Au2 Ba1 O4 (I4₁/a, no. 88) was studied in r2SCAN, where its volume equals 15 Å³/atom. In experiments on Au2 Ba1 O4 (I41/a), the volume is 15.14 Å³/atom (diffraction).
Within r²SCAN+rVV10, As2 Cd1 Sn1 (P2/m, no. 10) is found to have a magnetic moment of 0.0 μB/atom.
Within r²SCAN+rVV10, Te1 Zn1 (Pa-3, no. 205) is found to have a bulk modulus of 50 GPa. Measurements on Te1 Zn1 (F-43m) find a bulk modulus of 51 GPa.
The (001) surface of Ni16Pt15AuGe7Si24B (P1) (slab: large) was studied in r2SCAN, where its adsorption energy of H2O by r2SCAN equals -0.57 eV, its adsorption energy of NH3 by r2SCAN equals -1.37 eV and its adsorption energy of H2O less that of NH3 by r2SCAN equals 0.81 eV.
Within r2SCAN, Hf1 In6 Lu21 N28 (R-3, no. 148) is found to have a bulk modulus of 190 GPa.
Within PBEsol, Ir2Zn2B (P4/mbm) is found to have a volume of 13 Å³/atom. In the lab, Ir2Zn2B (Cmcm) shows a volume of 12.73 Å³/atom (diffraction).
F1 H5 In3 O8 Tl1 (Pmn2₁, no. 31) (element: H) was studied in the filling of voids (a learned potential's choice of filling), where its H atoms taken up per formula unit equals 1.
The (110) face of Heusler Co₂ZrAl was studied in r2SCAN, where its surface energy equals 2.2 J/m2.
Within r2SCAN, the (102) face of Pt2 Ta1 (Pnma, no. 62) is found to have a work function of 4.4 eV.
Ge4 Hf1 O10 (Pnnm, no. 58) was studied in G₀W₀@r²SCAN (with r²SCAN's spin-orbit coupling added), where its computed least direct gap by G0W0 with spin-orbit coupling equals 5.55 eV and its computed excess of the least direct gap over the band gap by G0W0 with spin-orbit coupling equals 0.00 eV.
F1 K3 Nb2 O6 (I4/mmm, no. 139) was studied in r2SCAN, where its density equals 3.99 g/cm³ and its cohesive energy equals 5.58 eV/atom.
Within r²SCAN+rVV10, the (001) face of Ga2 In1 S3 (C2/c, no. 15) is found to have a surface energy of 0.1 J/m2.
Hf2 N3 Rb1 (I4/mmm, no. 139) was studied in r2SCAN, where its bulk modulus equals 159 GPa.
Within band alignment in G0W0 (on r²SCAN's bands), the (001) surface of SnBr2F2 (I4/mmm) is found to have an ionisation energy by G0W0 of 9.12 eV and an electron affinity by G0W0 at the most stable face of 5.06 eV.
Within r2SCAN, B2 K1 O6 Ta1 (Pmn2₁, no. 31) is found to have a volume of 13 Å³/atom.
Ac1 Fe1 O3 (R-3c, no. 167) was studied in r²SCAN+U, where its formation energy equals -2.9 eV/atom.